DFT results

[HSE] Al2S3 in R-3, point defect Ge_Al (site 2 of 3), 1 in 16: calculated widest gap in the density of states around E_F = 1.234 eV, calculated ε(lowest unoccupied) − ε(highest occupied) = 0.497 eV, total spin moment per cell = 1 Bohr magnetons, largest local spin magnetic moment μ_spin = 0.235 Bohr magnetons [experiment: undoped Al2S3 (wurtzite): band gap = 4.1 eV (298 K)]
[r2SCAN+D3(BJ)] Al2H4O9Si2 in P1, two-dimensional (2D) nanosheet, 1 layer: thickness t measured between outermost atomic centres = 5.258 Å, cell length a = 5.114 Å, unit cell dimension b = 8.856 Å
[AM05] Ag8Al (100) surface in I4/mmm, 12.8 Å film (remark: doubtful: it includes the strain energy of another functional's geometry): E_surf = 1.27 J m⁻²
[r2SCAN+rVV10] SnAt2 in P63mc: hole effective mass (harmonic mean over directions) = 0.455 mₑ
[PBEsol+DMFT] Ga4Mn2Sc in I4/mmm: maximum long-time d-shell magnetic moment in the paramagnetic phase = 1.998 Bohr magnetons, largest instantaneous d-shell magnetic moment = 2.690 Bohr magnetons
[LDA] Bi2Ca2O7 in Imma, point defect As_Bi (site 1 of 2), 1 in 8 (remark: doubtful: it includes the strain energy of another functional's geometry): ΔE_sub = -1.73 eV
[mBEEF] CaMgCu in P21/c, Sn substituting for Mg, 1 in 8 (remark: doubtful: it includes the strain energy of another functional's geometry): ΔE_sub = -1.05 eV
[r2SCAN+SOC] AuCuGaSc (110) surface in F-43m, 11.2 Å film (remark: doubtful: it includes the strain energy of another functional's geometry): E_surf = 1.23 J m⁻²
[LDA] Al3Co3Li3Nb2Ta in Imm2: calculated E_g = 0.56 eV
[r²SCAN] Cs5HBr4 in Fmmm, S substituting for Br (site 2 of 2), 1 in 12: cell length a = 7.280 Å, unit cell dimension b = 7.207 Å, lattice constant c = 35.83 Å, volume change per atom = 0.212 %
[GGA-PBEsol] IrPtTi in P63/mmc: atomic volume = 14.7 A^3/atom
[r²SCAN] UPdIn in P-62m: N(E) within ~0.4 eV of E_F = 1.137 states/eV per atom, spin polarization near the Fermi level = 53.17 %, largest local spin magnetic moment μ_spin = 2.480 Bohr magnetons [experiment: ordered moment = 1.5 μB (ZrNiAl type, single crystal, for U, square-up +-++- structure below 8.5 K, neutron diffraction)]
[r2SCAN+rVV10] trirutile-type NiO6Ta2, point defect Cu_Ni, 1 in 4: total spin moment per cell = 7 Bohr magnetons, largest local spin magnetic moment μ_spin = 1.687 Bohr magnetons
[HSE] Co2Sn3Y3 (010) surface in C2/m, 8.6 Å film: workfunction = 4.32 eV
[PET-OMat-S (machine-learned potential)] Cu2HfSc3 (110) surface in P4/mmm, 9.0 Å film: E_surf = 1.15 J m⁻²
[r²SCAN] GaGeNi4Sr2 in P21/m: atomic volume = 19.2 A^3/atom
[r²SCAN] τ-AlMn, point defect As_Al, 1 in 16 (remark: doubtful): total spin moment per cell = 42.74 Bohr magnetons
[HSE] double perovskite Ba2MgMoO6, point defect Cl_O, 1 in 24: calculated ε(lowest unoccupied) − ε(highest occupied) = 0.000 eV
[r²SCAN] Ge3SiSn3 in Cm: calculated ε(lowest unoccupied) − ε(highest occupied) = 0.000 eV
[SG4] Cu2ZnSiS4 in Pmn21, Ga substituting for Cu, 1 in 8: calculated widest gap in the density of states around E_F = 1.202 eV, calculated ε(lowest unoccupied) − ε(highest occupied) = 1.202 eV [experiment: undoped Cu2ZnSiS4 (orthorhombic, wurtzite-derived, Pmn21): band gap = 2.94 eV]
[GGA-PBEsol] PuSbTe (100) surface in P4/nmm, 4.3 Å film: N(E) within ~0.2 eV of E_F = 3.642 states/eV per atom, spin polarization near the Fermi level = 94.73 %, largest local spin magnetic moment μ_spin = 4.919 Bohr magnetons
[r²SCAN] AlPd2SrZn in I-4m2: N(E) within ~0.2 eV of E_F = 0.409 states/eV per atom
[r²SCAN] AgAuH6Rb2 in I4/mmm, point defect Pt_Au, 1 in 4: cell length a = 5.828 Å, lattice constant c = 9.104 Å, average distance from the impurity site to the 4 nearest atoms = 1.666 Å, volume change per atom = -4.214 %
[LDA] rhombohedral Cl3Cr: largest local spin magnetic moment μ_spin = 2.694 Bohr magnetons [experiment: ordered moment = 2.86 μB (for Cr, at 5.5 K, by neutron diffraction, on a single crystal)]
[DD-RSH-CAM] Bi2Li4Sr in C2/m: calculated E_g = 0.88 eV
[HSE] CGeTi3 (110) surface in Cmcm, 9.1 Å film: calculated E_g = 0.00 eV
[HSE] Au4InSrZn (100) surface in I-4m2, 10.6 Å film (remark: doubtful): N(E) within ~0.2 eV of E_F = 0.257 states/eV per atom
[r²SCAN] Co2NiPd3Ti6 in Cmmm: Θ_D (elastic) = 345.2 K
[mBEEF] AlAsGaN (100) surface in Pmn21, 8.7 Å film: ionisation energy = 5.44 eV
[r2SCAN+D3(BJ)] S3TeW2 in Cm, two-dimensional (2D) nanosheet, 3 layers (remark: doubtful): ionisation energy = 5.87 eV
[r2SCAN+SOC] MgIn4Ga4 in I4/mmm, neutral In-on-Ga antisite, 27-atom cell, from the pure elements (remark: doubtful: it includes the strain energy of another functional's geometry): E_form = -0.22 eV
[r2SCAN+SOC] AgMgSn (110) surface in I4/mmm, 6.8 Å film (remark: doubtful: it includes the strain energy of another functional's geometry): E_surf = 0.72 J m⁻²